Calculated properties

GGA-PBE predicts that Ag3Au5 (I4/mmm) ((110) plane strained biaxially by -1%) has a calculated band-gap energy of 0.00 eV. GGA-PBEsol gives Ti4Si3Ge (P2/m) ((001) plane strained biaxially by -1%) a calculated band-gap energy of 0.00 eV. HSE predicts that Mo4S5Se3 (Pm) (Pm-ordered, unlike-pair fraction 35%) has a calculated band-gap energy of 1.27 eV. HSEsol gives Se (Pbam) a calculated band-gap energy of 0.00 eV. In experiments on Se (P3121), the band gap is 1.85 eV.